Calculations on TaNiSi2 in P4/mmm with PBEsol yield an atomic volume of 13.2 A^3/atom.
Calculations on hexagonal HfTaNb2C4 in No. 187 (-0.75% strain applied along the [0001] axis) with SevenNet-0 (machine-learned potential) yield an atomic volume of 13.6 A^3/atom.
Calculations on PbSiO3 in Pm-3m with LDA yield a G_VRH of 139.9 GPa, a Young's modulus (Voigt–Reuss–Hill average) of 350.6 GPa, a C11 of 332.0 GPa, a C12 of 188.8 GPa and a C44 of 218.7 GPa. In experiments on PbSiO3 (amorphous), the Young's modulus is 44.08 GPa.
Calculations on cubic ordered CdSe0.25S0.75 in No. 215 with PET-OMat-S (machine-learned potential) yield an atomic volume of 27.1 A^3/atom.
Calculations on CsLaNF in R3m (+3% uniaxial strain along [11-20], other dimensions held) with HSE06@PBE yield a calculated smallest direct gap of 2.426 eV.
With PET-OMAD-S (machine-learned potential), we obtain for orthorhombic Hf2Ti5N7 in No. 71 a G_VRH of 147.7 GPa, a Young's modulus (Voigt–Reuss–Hill average) of 371.6 GPa, a Voigt-Reuss-Hill Poisson ratio ν_VRH of 0.258, a polycrystalline longitudinal elastic wave velocity vl of 7.389 km/s, a transverse sound velocity vt of the polycrystalline aggregate of 4.222 km/s and an elastic Debye temperature θD of 649.7 K.
With PBE+D3(BJ), we obtain for Mg2Zn2TeSe3 in Fmm2 (+1.5% biaxial strain in the (001) plane, other dimensions held) a calculated smallest direct gap of 1.599 eV.
With PET-OMat-S (machine-learned potential), we obtain for tetragonal HfWN2 in No. 123 a formation energy from the elements of -0.81 eV atom⁻¹.
With PBEsol, we obtain for MgZnSi2N4 in Pc (at 10 GPa) a calculated energy band gap of 3.85 eV.
Calculations on tetragonal MgSnO2 in No. 107 with GW (G0W0 from PBE) yield a calculated smallest direct gap of 3.214 eV.
With SevenNet-l3i5 (machine-learned potential), we obtain for rhombohedral BiIn2GaO6 in No. 146 a C44 of 49.37 GPa, a Voigt-Reuss-Hill Poisson ratio ν_VRH of 0.344, a polycrystalline longitudinal elastic wave velocity vl of 5.311 km/s, a transverse sound velocity vt of the polycrystalline aggregate of 2.587 km/s and an elastic Debye temperature θD of 365.1 K.
Calculations on HfN in P63/mmc with AM05 yield an atomic volume of 11.7 A^3/atom. Experimentally, HfN (Fm-3m) has a volume of 11.53 Å³/atom (diffraction).
Calculations on tetragonal CrZrN2 in No. 123 with PET-OMat-S (machine-learned potential) yield an atomic volume of 10.9 A^3/atom.
With PBEsol, we obtain for tetragonal CuAlCl4 in No. 112 (+1.5% shear, axes [001] and [110]) a static εr of 4.6.
Calculations on monoclinic BaSrTi2O6 in No. 6 (under biaxial strain of +2.4% in the (001) plane, other dimensions fixed) with CHGNet 0.3.0 (machine-learned potential) yield an elastic strain energy of 11.43 meV atom⁻¹ and an average in-plane stress (σxx + σyy)/2 (tensile > 0) of 5.794 GPa.
Calculations on HfSSe in P21/m (-1.6% uniaxial strain along [001]) with LDA yield a calculated energy band gap of 0.19 eV.